Computed values

CsSrMnCrN4 (Pbcm) by r²SCAN => shear modulus of elasticity 18 GPa, elastic modulus (E) 49 GPa
Ba3MgCdAs2Se2 (R3m, #160) by r²SCAN+rVV10 => shear modulus of elasticity 29 GPa, elastic modulus (E) 72 GPa
AlTi15O32 (Cm) by r²SCAN+U (remark: the magnetic order is undecided) => largest atomic magnetic moment 0.62 Bohr magnetons, μ0M 0.02 T, energy by which FM order is favored over the best competing order 0.0 meV per magnetic atom
Hf2In2N (P-3m1, #164) by a learned potential, on slabs that it relaxed and DFT didn't => Wulff-averaged surface energy from slabs optimized by a machine learning interatomic potential without DFT relaxation 1.13 J/m², area fraction of the dominant facet family in the Wulff shape (MLIP-relaxed slabs, no DFT relaxation) 42 %, flatness of the Wulff construction from slabs optimized with a machine-learned interatomic potential and not with DFT 1.17, equilibrium morphology elongation (slabs optimised with an ML potential, not with DFT) 1, Wulff shape sphericity (MLIP-relaxed slabs, no DFT relaxation) 0.90
W (Im-3m) by r²SCAN => bulk modulus K 322 GPa [measured: bulk modulus 300 GPa (single crystal, from elastic constants)]
LiSr3AlSb2Se2 (P2_1/c, #14) by r²SCAN+rVV10 => shear modulus of elasticity 29 GPa, elastic modulus (E) 72 GPa
Li3Sr4CuAs4 (P6_3/mmc, #194) by r²SCAN+rVV10 => ΔHf -1.13 eV per atom
Ta2Re5GeB2 (P4/mbm, #127) by r²SCAN => volume 13.3 Å3/atom
LaSi2 (lanthanum disilicide) (P4_332, #212), (520) slab by r²SCAN => surface energy γ 0.71 J/m²
C49-titanium disilicide(150) surface by GGA-PBEsol => surface energy γ 1.97 J/m²
Pd2ZnSi (P2_1, #4) by RPBE (remark: +0.81 eV and +0.65 eV on other faces) => ΔE(*H) − ΔE(*CO) (GGA-RPBE) 0.93 eV
InSe (I4/mcm) by r²SCAN+rVV10, with faces that a learned potential relaxed and DFT didn't => energy of formation of a 5 nm nanocrystal based on surface slabs optimised with an ML potential instead of DFT -0.471 eV per atom
TiTa2S9 (P2_1/m, #11) by r²SCAN+rVV10 => energy cost of exfoliation per unit area (ΔE_exf) 26.3 meV/Å²
SrCa2F6 (P-3m1, #164) by HSEsol => ΔHf -4.11 eV per atom
Cs2MgTe2 (Ibam), (010) surface by HSE06, as a correction to r²SCAN+rVV10 => IP (HSE06, most stable facet) 3.92 eV, EA (HSE06) 0.80 eV
delafossite copper indium oxide by HSE => computed minimum direct band gap 2.64 eV
FeBe (P4/mmm, #123) by r²SCAN => bulk modulus K 159 GPa
Fe23B6 (Cmmm) by r²SCAN => bulk modulus K 197 GPa
CaBAsO5 (C2/c, #15) by r²SCAN => volume 9.5 Å3/atom
CdHf2Zr2N3(10-12) surface (P6_3/mmc, #194) by r²SCAN => surface energy γ 1.86 J/m²
Rb2CaF4 (I4/mmm, #139) by r²SCAN => volume 19.6 Å3/atom
TaP (tantalum monophosphide) (I4_1md, #109) by r²SCAN => ΔHf -1.03 eV per atom
BaSbTe2F (P4/nmm, #129) by vdW-DF3-opt2 => total magnetic moment per atom 0.00 μB/atom
Zn3P2S8 (P-4n2, #118) by HSE => computed electronic band gap 3.46 eV [measured: band gap 3.12 eV (optical)]
NaNb8C6S4(001) surface (P2/m, #10) by r²SCAN => workfunction 1.53 eV
Ce3N4 (I-43d) by HSE => computed minimum direct band gap 2.45 eV
AgMgPS4 (I-4, #82) by r²SCAN+rVV10 => shear modulus of elasticity 19 GPa, elastic modulus (E) 50 GPa
SnO(SO4) (C2/c, #15) by r²SCAN => ΔHf -1.51 eV per atom
GeI2 (germanium(II) iodide) (P6_3/m, #176) by r²SCAN+rVV10 => total magnetic moment per atom 0.00 μB/atom
KY2AsTe2 (P-3m1, #164) by r²SCAN+rVV10 => total magnetic moment per atom 0.00 μB/atom
NaSbO3 (sodium metaantimonate) (R-3c, #167) by r²SCAN => ρ_calc 5.60 g/cm³, energy relative to competing phases 61 meV atom⁻¹, cohesive energy per atom 4.16 eV per atom [measured: NaSbO3 (brizziite, R-3): density 4.82 g/cm³ (specific gravity)]
La6Ce3N10 (R-3m, #166) by r²SCAN => volume 17.6 Å3/atom